First-principles data

As measured, LaPO4 (P21/c) has a band gap of 8.7 eV. HSE06 predicts that monazite lanthanum phosphate has a calculated energy gap of 7.5 eV.
r2SCAN predicts that Sc5ZrN6 (C2/m, no. 12) has a formation energy of -2.2 eV atom⁻¹.
r2SCAN+rVV10 gives La4Se2I3 (P-3m1, no. 164) a formation energy of -1.8 eV atom⁻¹.
r2SCAN predicts that a (101)-oriented MnFeGa surface (Pnma, no. 62) has a surface energy of 1.7 J/m2.
r2SCAN gives a (01-18)-oriented PdAl4Si surface (R-3m, no. 166) a surface energy of 1.1 J/m2.
r2SCAN+rVV10 gives a (01-1)-oriented NaHf5Te10 surface (P-1, no. 2) a work function Φ of 3.6 eV.
r2SCAN predicts that Cd6MnO8 (Fm-3m, no. 225) has a rigidity modulus of 51 GPa and an elastic modulus of 136 GPa.
r2SCAN gives the (301) surface of Ni5Cu4 (I4/mmm) (slab: large) a COOH adsorption energy (r2SCAN) of -1.44 eV, a HCOO adsorption energy (r2SCAN) of -1.85 eV and an adsorption energy of COOH relative to that of HCOO at the r²SCAN level of 0.41 eV.
r2SCAN predicts that the point defect B_i in ZrNbAl6 (P4/mmm, no. 123) has a B–host binding energy for a single guest atom of -0.76 eV, a relaxation volume of one B interstitial of 0.4 Å³ and a change in total cell magnetisation on addition of one boron atom of 0.00 μB.
r2SCAN predicts that Ca2AlTiSi2O9F (P1, no. 1) has a magnetization M of 0.0 μ_B/atom.
As measured, Lu2Sn2O7 (Fd-3m) has a linear thermal expansion coefficient of 8.97 10⁻⁶/K (powder, 298 to 1273 K, high-temperature X-ray diffraction). r2SCAN, quasi-harmonic to first order predicts that Lu2Sn2O7 (Fd-3m) has a r²SCAN orientation-averaged coefficient of linear thermal expansion at 300 K of 9.2 ppm/K, an average linear thermal expansion coefficient from 300 to 1000 K calculated with r2SCAN of 10.3 ppm/K, a mode-averaged Grüneisen parameter at 300 K calculated with the r²SCAN functional of 2.00 and a thermal pressure coefficient αK_T at 300 K calculated with r²SCAN of 5.16 MPa/K.
r2SCAN gives the neutral point defect Vac_N in ZnTi4N3 (P63/mmc, no. 194) (nitrogen-rich environment) an energy of formation of 3.3 eV.